Simulation summary

Within vdW-DF-cx, a marcasite FeTe$_2$(001) slab (5.8 Å thick) (remark: doubtful) is found to have a work function of 4.63 eV. a Cd1 Mg1 Se2(11$\bar{2}$0) slab in P3m1, No. 156 (6.5 Å thick) was studied in PBE, where its electron affinity equals 3.80 eV. Within PBE, a L12 Ni$_3$Pt(111) slab (6.3 Å thick) is found to have a work function of 5.15 eV. Within PBE, a Mo1 N3 W2(11$\bar{2}$0) slab in P$\bar{6}$m2, No. 187 (8.5 Å thick) is found to have a density of states within about 0.2 eV of the Fermi level of 0.512 states/eV per atom. When NaRhO2 (R-3m) is measured, a = 3.097, c = 15.527 Å (diffraction). O3-NaRhO$_2$ was studied in PBEsol, where its lattice constant a equals 3.126 Å and its lattice constant c equals 15.28 Å. A P atom occupying a Si lattice site (next to 1 Ge and 3 Si) in Ge1 Si7 in P$\bar{4}$3m, No. 215 (substitution level 1/28) was studied in LDA, where its calculated widest gap near the Fermi level equals 0.285 eV and its calculated gap between filled and empty levels equals 0.000 eV. Experiment gives CrTe (P63/mmc) a = 3.981, c = 6.211 Å (NiAs type). NiAs-type CrTe in P63/mmc was studied in PBEsol, where its lattice constant a equals 4.037 Å, its lattice constant c equals 5.929 Å, its density equals 7.128 g/cm³, its mean distance to the nearest neighbour equals 2.762 Å and its shortest distance between two atoms equals 2.762 Å. Within TPSS, C4 Ge1 Si4 Sn1 in Cm, No. 8 is found to have a density of states within about 0.4 eV of the Fermi level of 0.098 states/eV per atom. Within LDA, Al1 O4 Sc1 Zn1 in R3m, No. 160 is found to have a lattice constant a of 3.189 Å, a lattice constant c of 25.04 Å, a density of 4.549 g/cm³, a mean distance to the nearest neighbour of 1.908 Å and a shortest distance between two atoms of 1.841 Å. C1 Ta1 Ti1 in Imma, No. 74 was studied in PET-OMAD-S (machine-learned potential), where its volume equals 13.4 Å³/atom. A nanosheet of P1 Si1 was studied in optB88-vdW, where its ionization energy equals 6.08 eV. Within PBE, the neutral N vacancy (next to 6 In) in In1 N2 Sc1 in R$\bar{3}$m, No. 166 (32-atom simulation cell, with respect to the elemental phases) (remark: doubtful) is found to have a defect formation energy of 1.21 eV. a Mg1 O4 Zn3(010) slab in Amm2, No. 38 (7.9 Å thick) was studied in rigid-ion Morse (force field), where its surface energy equals 2.92 J/m2. Within PBE, the (100) surface of HfZrAl6 in I4mm (8.0 Å film) is found to have a density of states within about 0.2 eV of the Fermi level of 0.495 states/eV per atom. A neutral Zn vacancy in CuZn2InSe4 in I-42m (32-atom cell, from the pure elements) was studied in MACE-MPA-0 (machine-learned potential), where its defect formation energy equals 1.79 eV. Within r²SCAN+rVV10, Ge1 Sb2 Te4 in R3m, No. 160 is found to have a calculated smallest direct gap of 0.179 eV.